Simulation summary

formula  space group  case  theory  volume per atom [Å^3/atom]  observed
CsAu3Se2  P-3m1  -2.25% biaxial strain in the (10-10) plane  PBE  33.9  unstrained CsAu3Se2 (P-3m1): volume 29.64 Å³/atom (diffraction)
Li4ZrCO6  C2  at 16 GPa  r2SCAN  9.0  -
sodium lanthanum titanium oxide (NaLaTi2O6)  I-42m, tetragonal  -0.75% uniaxial deformation along [001]  PBE  11.7  -
vanadium oxide (VO2)  I41/amd, tetragonal  -  PET-OMat-S (machine-learned potential)  11.4  VO2 (P21/c): volume 9.84 Å³/atom (diffraction)
ordered MnSe0.75Te0.25  Pmm2, orthorhombic  -  PBE  20.1  -
IrPd3 intermetallic  P-6m2, hexagonal  6 GPa  LDA  13.8  -
tantalum vanadium silicide (TaV4Si3)  I4/mcm, tetragonal  -  revTPSS  13.5  -
indium aluminum fluoride (InAl2F9)  P4/mmm, tetragonal  -  PBE  14.4  -
silver iodide (Ag2I3)  R-3c, rhombohedral  -  PET-MAD-S 1.6 (machine-learned potential)  32.3  -
ordered WGe0.5Si1.5  Aem2, orthorhombic  -  PBEsol  13.8  -
WC-type ZrS  P-6m2  -  PET-OMat-S (machine-learned potential)  17.9  ZrS (P4/nmm): volume 19.88 Å³/atom (diffraction)
antiferrodistortive O3SrTi  -  -  optB88-vdW  12.1  volume 11.84 Å³/atom (diffraction)
In  Im-3m  -  MACE-MPA-0 (machine-learned potential)  27.5  In (I4/mmm): volume 26.14 Å³/atom (diffraction)
dysprosium cobalt silicide (DyCoSi)  Pnma, orthorhombic  -  PET-OMat-S (machine-learned potential)  16.6  volume 16.86 Å³/atom (diffraction)
Fe5Pt3Ni4 intermetallic  Pm, monoclinic  under biaxial strain of +2.4% in the (001) plane  PBEsol  12.5  -
AlSbSe2Te  R3m, rhombohedral  -  PET-OMAD-S+D3(BJ) (machine-learned potential)  23.9  -